| Crystal | Symmetry | Case | Functional | Result | lab value |
|---|---|---|---|---|---|
| tetragonal SnBaLi2O4 | I-42m | - | MGGAC | calculated direct band gap 3.736 eV | - |
| tetragonal AlInCu2Se4 | I-4 | - | M06-2X | calculated direct band gap 4.282 eV | - |
| KAg2YCl6 | R-3 | - | HSE06 hybrid DFT | calculated direct band gap 4.766 eV | - |
| AgAlTe2 | I-42d | at 8 GPa | MN12-SX | calculated direct band gap 2.341 eV | AgAlTe2 (chalcopyrite, I-42d) at ambient pressure: band gap 2.27 eV (direct) |
| rhombohedral BP | R-3m | - | B1WC | calculated direct band gap 3.393 eV | BP (F-43m): smallest direct gap 4.25 eV (film, photo- and electroreflectance) |
| wurtzite GaSb | P63mc | - | TPSSh | calculated direct band gap 0.659 eV | GaSb (P63mc): band gap 0.84 eV (nanostructure, monochromated valence EELS onset) |
| rhombohedral AlGaN2 | R3m | - | mBJ | calculated direct band gap 3.748 eV | - |
| trigonal Al2InPAs2 | P3m1 | -1% strain applied along the [0001] axis | DD-PBE0 | calculated direct band gap 1.584 eV | - |
| CaWO4 | I41/a | - | optB88-vdW | calculated direct band gap 4.168 eV | - |
| tetragonal In4LiF5 | I4/m | - | r²SCANh+SOC | calculated direct band gap 1.414 eV | - |
| orthorhombic Ca2BaO3 | Immm | - | r2SCAN meta-GGA | calculated direct band gap 2.893 eV | - |
| rhombohedral VCu3Se3Te | R3m | - | TPSSh | calculated direct band gap 1.788 eV | - |
| cubic CoZrAs | F-43m | under biaxial strain of +1.2% in the (001) plane | HSE06 hybrid DFT | calculated direct band gap 2.535 eV; strain energy per atom 4.639 meV atom⁻¹; mean in-plane stress σ∥ (positive = tensile) 3.983 GPa | - |
| orthorhombic KSe | Immm | - | HSE06 hybrid DFT | calculated direct band gap 2.272 eV | - |
| CsBrF6 | R-3m | - | DFT-LDA | calculated direct band gap 3.643 eV | - |
| rhombohedral CuScS2 | R-3m | - | GGA-PBEsol | calculated direct band gap 1.807 eV | CuScS2 (P3m1): smallest direct gap 2.3 eV (optical absorption) |
| cubic CuBeP | F-43m | - | evGW0@r²SCAN | calculated direct band gap 2.006 eV | - |
| Lu4S3O4 | Amm2 | on the lattice of Y4S3O4 | HSE06 hybrid DFT | calculated direct band gap 2.898 eV | - |
| BeSeO4 | I-4 | - | r2SCAN meta-GGA | calculated direct band gap 5.369 eV | - |
| PbSe | I4/mmm | at 2 GPa | HSEsol | calculated direct band gap 1.384 eV | PbSe (rocksalt, Fm-3m) at ambient pressure: smallest direct gap 0.29 eV (300 K) |
| tetragonal ZnMg2O3 | P4/nmm | - | HSE06 hybrid DFT | calculated direct band gap 4.931 eV | - |
| monoclinic SnMg2Te2Se2 | P2 | under 6 GPa | TASK | calculated direct band gap 0.700 eV | - |
| ScAl3N4 | R3m | +0.75% biaxial strain in the (0001) plane | HSE06 hybrid DFT | calculated direct band gap 4.467 eV | - |
| rhombohedral HgMgNa2F6 | R3 | +0.5% strain applied along the [1-100] axis | r2SCAN meta-GGA | calculated direct band gap 3.686 eV | - |
| tetragonal InScY2N4 | I4/mmm | under 6 GPa | GGA-PBEsol | calculated direct band gap 0.701 eV | - |
| rhombohedral Al4ZnSb4S | R3m | [0001]–[1-100] shear strain: +2.25% | r2SCAN meta-GGA | calculated direct band gap 0.713 eV | - |
| orthorhombic Tl2H2I3Br | Fmm2 | - | HISS | calculated direct band gap 2.955 eV | - |
| Na2PtSe2 | Cmc21 | +2.4% uniaxial strain along [010], other dimensions held | MN12-SX | calculated direct band gap 2.542 eV | - |
| As2OSeS | P1 | -0.8% biaxial strain in the (010) plane | HSE06+D3(BJ) | calculated direct band gap 1.491 eV; strain energy per atom 0.348 meV atom⁻¹; mean in-plane stress σ∥ (positive = tensile) -0.359 GPa | - |
| cubic InIrBe4 | F-43m | constrained to the Be4IrAl lattice | CAM-B3LYP | calculated direct band gap 3.715 eV | - |
| cubic LiNaSe | F-43m | - | PBEsol+SOC | calculated direct band gap 2.350 eV | - |
| monoclinic PtLi2Rb2O4 | C2/m | constrained to the K2Li2PtO4 lattice | HISS | calculated direct band gap 4.163 eV | - |